Computed values

Crystal  Symmetry  System  Functional  Remark  Result  measured
tetragonal WAu2S4  P-42m  -  PBE+D3(BJ)  doubtful  relative permittivity εr (electronic contribution, averaged over directions) 7.227; static refractive index n(0) averaged over directions 2.688  -
Zintl phase sodium thallide (001) surface  -  d_slab = 17.3 Å  DFT (PBE)  -  workfunction 2.97 eV  -
monoclinic Mo3W2S3Se7  Cm  -  r2SCAN+D3(BJ)  -  calculated width of the largest electronic gap close to EF 1.030 eV; calculated E_LUMO − E_HOMO 1.030 eV  -
tetragonal SnTiCa2O6  P4/mmm  -  r2SCAN meta-GGA  -  mean atomic volume 12.3 A^3/atom  -
orthorhombic AuTe2I  Pmma  -  optB88-vdW  -  mean atomic volume 31.3 A^3/atom  volume = 30.24 Å³/atom (diffraction)
tetragonal Ni2LaGe2 (100) surface  I4/mmm  d_slab = 6.2 Å  MACE-MPA-0 (machine-learned potential)  -  specific surface energy 1.20 J/m²  -
Hf3Zr2SnO2  C2  -  MACE-MPA-0 (machine-learned potential)  -  mean atomic volume 17.9 A^3/atom  -
BiSb3Te6  Cm  neutral Te vacancy (next to 1 Bi and 2 Sb), 30-atom cell, from the pure elements  PET-MAD-S 1.6 (machine-learned potential)  doubtful: it includes the strain energy of another functional's geometry  E_f 1.41 eV  -
tetragonal MoW2  I4/mmm  iron dopant on a tungsten site, on 1 of 18 sublattice sites  BLYP  -  density of states within about 0.4 eV of the Fermi energy 0.722 states/eV per atom  -
monoclinic BiAgO2 (010) surface  C2/m  d_slab = 3.5 Å  DFT-LDA  -  valence band maximum below the vacuum level 5.14 eV  -
triclinic Al2Fe3Si3 (010) surface  P-1  d_slab = 11.8 Å  DFT-LDA  -  calculated energy band gap 0.00 eV  bulk Al2Fe3Si3 (P-1): band gap = 0.18 eV (polycrystal, Arrhenius plot of resistivity)
TeSe  P4/mmm  (110) surface, 11.5 Å film  DFT (PBEsol)  -  calculated energy band gap 0.00 eV  bulk Se0.5Te0.5 (alloy, P3121): optical gap = 0.75 eV (approximate, nominal composition, optical absorption)
rhombohedral Mg2SSe  R3m  neutral magnesium vacancy (next to 3 S and 1 Se), 32-atom supercell, elemental reference states  r2SCAN meta-GGA  -  E_f 6.13 eV  -
triclinic SnZn4GeSi2N8  P1  -  HSE06+D3(BJ)  doubtful: it includes the strain energy of another functional's geometry  alloy formation enthalpy from the Pc parent compounds Zn2GeSiN4 and Zn2SnSiN4 8.747 meV atom⁻¹  -
rhombohedral NbTaLi2O6  R-3  neutral tantalum on the niobium site, 40-atom supercell, elemental reference states  DFT (PBE)  doubtful: it includes the strain energy of another functional's geometry  E_f -0.81 eV  -
HfSn2S6  -  sheet  AM05  -  valence band maximum below the vacuum level 6.65 eV  -